According to vdW-DF3-opt1, ordered Cs₀.₅Rb₀.₅MgSb in #99 has an atomic volume of 34.1 Å^3/atom.

As measured, unstrained ZrNi5 (AuBe5 type, F-43m) has a band gap of 0 eV (a metal, no gap). According to hybrid DFT (HSE06), ZrNi5 in Cmmm (+0.8% uniaxial strain along [010]) has a computed band-gap energy of 0.00 eV.

At the MACE-MPA-0 (machine-learned potential) level, scandium silver silicide (ScAgSi) in #187 shows an E_f of -0.44 eV/atom.

According to Stillinger-Weber (force field), ordered Cd₀.₆Zn₀.₄Se₀.₄Te₀.₆ in #160 (+1.5% (0001) biaxial strain, out-of-plane dimension fixed) has a strain energy per atom of 4.815 meV per atom and a half-trace of the in-plane stress tensor (compression negative) of 1.742 GPa.

According to HSE06+D3(BJ), C₄O₆ in #14 has a softest optical mode frequency at q = 0 (negative if unstable) of -157.2 1/cm.

At the vdW-DF-cx level, Ir2PtNi in I-4m2 (+1.5% biaxial strain in the (001) plane) shows an atomic volume of 13.7 Å^3/atom.

At the r2SCAN+D3(BJ) level, Bi3SbS4Br4 in P1 (+2.4% biaxial strain in the (100) plane) shows a strain energy per atom of 4.796 meV per atom and a half-trace of the in-plane stress tensor (compression negative) of 1.078 GPa.

At the r2SCAN+SOC level, Ra₂SeF₂ in #139 shows a computed minimum direct band gap of 3.126 eV.

At the DFT (r2SCAN) level, Hf₈Rh₂AgAu intermetallic in #139 (-3% (110) biaxial strain) shows an atomic volume of 18.9 Å^3/atom.

At the DFT (PBEsol) level, ordered In₀.₇₅Al₀.₂₅P₀.₅Sb₀.₅ in #25 shows a Hill shear modulus of 26.40 GPa, an aggregate Young's modulus Y (VRH) of 68.39 GPa, a ν_VRH of 0.295, an empirically predicted hardness HV of 3.986 GPa, an isotropic aggregate VP of 4.278 km/s and a polycrystalline shear wave velocity of 2.305 km/s.

When unstrained GaN (P63mc) is measured, the volume is 11.52 Å³/atom (diffraction). At the Tersoff (force field) level, wurtzite GaN (ε_[112̄0] = +2.4%, uniaxial) shows an atomic volume of 11.5 Å^3/atom.

At the BEEF-vdW level, YAg in Cmcm (remark: without LO-TO splitting) shows an ω_max(Γ) of 142 1/cm.

At the r2SCAN+D3(BJ) level, CuCNSe in P63mc shows a softest optical mode frequency at q = 0 (negative if unstable) of 17.42 1/cm, a ⟨ε∞⟩ of 4.617, a n∞ (orientational average) of 2.149 and a linear birefringence (e-ray index minus o-ray index) of 0.450.

According to PET-OMAD-S (machine-learned potential), barium phosphide (BaP₄) in #14 (remark: doubtful: it relaxed to a cell whose proportions differ from the given one's by over 8%; without LO-TO splitting) has an ω_max(Γ) of 453 1/cm.

At the PET-OMat-S (machine-learned potential) level, Ti3Fe in Immm shows an E_f of -0.21 eV/atom.

At the DFT (PBEsol) level, cobalt aluminum silicide (CoAlSi) in #11 (P = 6 GPa) shows a softest optical mode frequency at q = 0 (negative if unstable) of 183.2 1/cm.

At the PET-MAD-S 1.6 (machine-learned potential) level, ordered Ga₀.₂₅Al₀.₇₅As in #10 shows an E_f of -0.21 eV/atom.

According to rSCAN, silver aluminum gallium selenide (Ag₃AlGa₂Se₆) in #5 (remark: doubtful: it includes the strain energy of another functional's geometry) has a ΔH_mix relative to AgAlSe₂ (P4̄m2) and AgGaSe₂ (P4̄m2) of 1.007 meV per atom.

According to hybrid DFT (HSE06), CuGeP₂ in #122 (+2% (001) biaxial strain, out-of-plane dimension fixed) (remark: without LO-TO splitting) has an ω_max(Γ) of 353 1/cm.

According to OFR2, ordered W₀.₅Mo₀.₅Ge₂ in #65 has an electronic DOS in a window of about ±0.2 eV centered on the Fermi energy of 0.233 states/eV per atom.

At the DFT (r2SCAN) level, CuPt-ordered Ga2PAs in R3m (-0.5% biaxial strain in the (0001) plane) shows an atomic volume of 21.3 Å^3/atom.

According to MEAM (force field), VPd in Pmma (+1.5% uniaxial strain along [100]) has a softest optical mode frequency at q = 0 (negative if unstable) of 106.7 1/cm.

According to DFT (PBEsol), potassium gallium scandium oxide (K₂GaScO₄) in #10 has a softest optical mode frequency at q = 0 (negative if unstable) of 116.5 1/cm, a ⟨ε∞⟩ of 3.921 and a n∞ (orientational average) of 1.980.

At the optB88-vdW level, palladium indium germanide (Pd₅InGe) in #123 shows a computed band-gap energy of 0.00 eV.